Computed values

We ran SevenNet-0 (machine-learned potential) on tetragonal KScHf<sub>2</sub>O<sub>6</sub> (P4/mmm) and found that its minimum optical phonon frequency ω<sub>min</sub> at the Γ point (imaginary modes negative) is -264.1 cm^-1.

We ran PBEsol on trigonal BeZn<sub>2</sub>SSe<sub>2</sub> (P3m1) and found that its minimum optical phonon frequency ω<sub>min</sub> at the Γ point (imaginary modes negative) is 50.14 cm^-1, its average ε<sub>∞</sub> is 6.582, its polarization-averaged long-wavelength refractive index is 2.566 and its linear birefringence (e-ray index minus o-ray index) is 0.005.

We ran PBEsol on trigonal CdZnO<sub>2</sub> (P3m1) (-3% [0001] uniaxial strain) and found that its minimum optical phonon frequency ω<sub>min</sub> at the Γ point (imaginary modes negative) is 32.72 cm^-1.

When trigonal MnZnO<sub>2</sub> (P3m1) is calculated with SevenNet-l3i5 (machine-learned potential), the minimum optical phonon frequency ω<sub>min</sub> at the Γ point (imaginary modes negative) is 78.43 cm^-1.

When monoclinic HfSSe (P2/m) ((100) biaxial strain, ε = -1.5%) is calculated with rev-vdW-DF2, the minimum optical phonon frequency ω<sub>min</sub> at the Γ point (imaginary modes negative) is 37.07 cm^-1.

We ran SevenNet-l3i5 (machine-learned potential) on tetragonal NaZnAs (P4/nmm) ((001) biaxial strain, ε = +1.5%) and found that its minimum optical phonon frequency ω<sub>min</sub> at the Γ point (imaginary modes negative) is 79.45 cm^-1.

We ran PBEsol on monoclinic SbAl<sub>2</sub>PAs<sub>2</sub> (Cm) and found that its minimum optical phonon frequency ω<sub>min</sub> at the Γ point (imaginary modes negative) is 65.54 cm^-1.

When InB2AlP4 (Amm2) (+1% uniaxial strain along [001]) is calculated with PET-MAD-S 1.6+D3(BJ) (machine-learned potential), the minimum optical phonon frequency ω<sub>min</sub> at the Γ point (imaginary modes negative) is 68.53 cm^-1.

We ran PET-OMAD-S (machine-learned potential) on tetragonal SnPb<sub>5</sub>Ge<sub>6</sub> (P-4m2) and found that its minimum optical phonon frequency ω<sub>min</sub> at the Γ point (imaginary modes negative) is 10.85 cm^-1.

When Cs2SnI6 (Fm-3m) is calculated with WC, the minimum optical phonon frequency ω<sub>min</sub> at the Γ point (imaginary modes negative) is 12.61 cm^-1.

We ran PBEsol on Be (P63/mmc) and found that its minimum optical phonon frequency ω<sub>min</sub> at the Γ point (imaginary modes negative) is 472.2 cm^-1.

When cubic SnSi<sub>7</sub> (P-43m) (+1% biaxial strain in (001), no Poisson relaxation) is calculated with MACE-MPA-0 (machine-learned potential), the minimum optical phonon frequency ω<sub>min</sub> at the Γ point (imaginary modes negative) is 108.1 cm^-1.

When Y2ScNb (Pmm2) is calculated with PET-MAD-S 1.6 (machine-learned potential), the minimum optical phonon frequency ω<sub>min</sub> at the Γ point (imaginary modes negative) is 70.77 cm^-1.

When tetragonal Pb<sub>2</sub>ZrTiO<sub>6</sub> (P4mm) is calculated with LDA, the minimum optical phonon frequency ω<sub>min</sub> at the Γ point (imaginary modes negative) is -30.23 cm^-1, the average ε<sub>∞</sub> is 6.835 and the polarization-averaged long-wavelength refractive index is 2.614. As measured, PbZr0.5Ti0.5O3 (alloy, P4mm) has a refractive index of 2.54 (film, ellipsometry at 633 nm). As measured, PbZr0.5Ti0.5O3 (perovskite, P4mm) has an electronic permittivity of 5.64 (film, spectroscopic ellipsometry).

We ran PET-OMat-S (machine-learned potential) on orthorhombic TiSiO<sub>4</sub> (Cmmm) ((010) biaxial strain, ε = +1.6%) and found that its minimum optical phonon frequency ω<sub>min</sub> at the Γ point (imaginary modes negative) is -108.3 cm^-1.

When hexagonal La2O3 (P-3m1) is calculated with PBE+D3(BJ), the minimum optical phonon frequency ω<sub>min</sub> at the Γ point (imaginary modes negative) is 109.2 cm^-1.

We ran PET-OMat-S (machine-learned potential) on Hg2Cd2S3Se (P3m1) and found that its minimum optical phonon frequency ω<sub>min</sub> at the Γ point (imaginary modes negative) is 15.17 cm^-1.

When rhombohedral LaY<sub>4</sub>N<sub>5</sub> (R-3m) ((0001) biaxial strain, ε = -1%) is calculated with PET-MAD-S 1.6 (machine-learned potential), the minimum optical phonon frequency ω<sub>min</sub> at the Γ point (imaginary modes negative) is 72.92 cm^-1.

We ran PET-OMAD-S+D3(BJ) (machine-learned potential) on trigonal Zn<sub>2</sub>NBr (P3m1) and found that its minimum optical phonon frequency ω<sub>min</sub> at the Γ point (imaginary modes negative) is 65.47 cm^-1.

When rhombohedral ScGa<sub>2</sub>AlO<sub>6</sub> (R3) is calculated with LDA, the minimum optical phonon frequency ω<sub>min</sub> at the Γ point (imaginary modes negative) is 179.5 cm^-1.

We ran SevenNet-0 (machine-learned potential) on orthorhombic Pd<sub>2</sub>AuAg (Pmm2) and found that its minimum optical phonon frequency ω<sub>min</sub> at the Γ point (imaginary modes negative) is 52.77 cm^-1.

We ran MACE-MPA-0 (machine-learned potential) on tetragonal PdCo<sub>2</sub>Pt<sub>3</sub>Ni<sub>2</sub> (P4mm) and found that its minimum optical phonon frequency ω<sub>min</sub> at the Γ point (imaginary modes negative) is 55.73 cm^-1.

When trigonal InGaAs<sub>2</sub> (P3m1) ((11-20) biaxial strain, ε = +0.75%) is calculated with PBEsol, the minimum optical phonon frequency ω<sub>min</sub> at the Γ point (imaginary modes negative) is 44.70 cm^-1.

We ran PET-OMat-S (machine-learned potential) on orthorhombic TaNbCN (Pmm2) (+2.4% biaxial strain in (010), no Poisson relaxation) and found that its minimum optical phonon frequency ω<sub>min</sub> at the Γ point (imaginary modes negative) is 152.8 cm^-1.

When rhombohedral YAlO<sub>3</sub> (R32) is calculated with r²SCAN, the minimum optical phonon frequency ω<sub>min</sub> at the Γ point (imaginary modes negative) is 124.4 cm^-1.

We ran PET-OMAD-S (machine-learned potential) on fluorite-type CoSi2 (Fm-3m) (-0.75% biaxial strain in the (001) plane) and found that its minimum optical phonon frequency ω<sub>min</sub> at the Γ point (imaginary modes negative) is 325.0 cm^-1.

When cinnabar-type HgSe (lattice fixed to that of HgS) is calculated with rev-vdW-DF2, the minimum optical phonon frequency ω<sub>min</sub> at the Γ point (imaginary modes negative) is 35.07 cm^-1.

We ran MACE-MPA-0 (machine-learned potential) on orthorhombic NaLiCu<sub>2</sub>S<sub>2</sub> (Immm) and found that its minimum optical phonon frequency ω<sub>min</sub> at the Γ point (imaginary modes negative) is -29.17 cm^-1.

When monoclinic Pd<sub>2</sub>GeSi (P2<sub>1</sub>) is calculated with PET-OMat-S (machine-learned potential), the minimum optical phonon frequency ω<sub>min</sub> at the Γ point (imaginary modes negative) is 55.19 cm^-1.

We ran LDA on IrRhAl2 (P4/mmm) (-1% biaxial strain in the (001) plane) and found that its minimum optical phonon frequency ω<sub>min</sub> at the Γ point (imaginary modes negative) is 126.0 cm^-1.

When hexagonal CrNbS<sub>4</sub> (P-6m2) (under an applied pressure of 4 GPa) is calculated with rVV10 (remark: doubtful), the minimum optical phonon frequency ω<sub>min</sub> at the Γ point (imaginary modes negative) is 35.72 cm^-1.

When hexagonal ZnTe (P6<sub>4</sub>22) is calculated with MACE-MPA-0 (machine-learned potential), the minimum optical phonon frequency ω<sub>min</sub> at the Γ point (imaginary modes negative) is 45.06 cm^-1.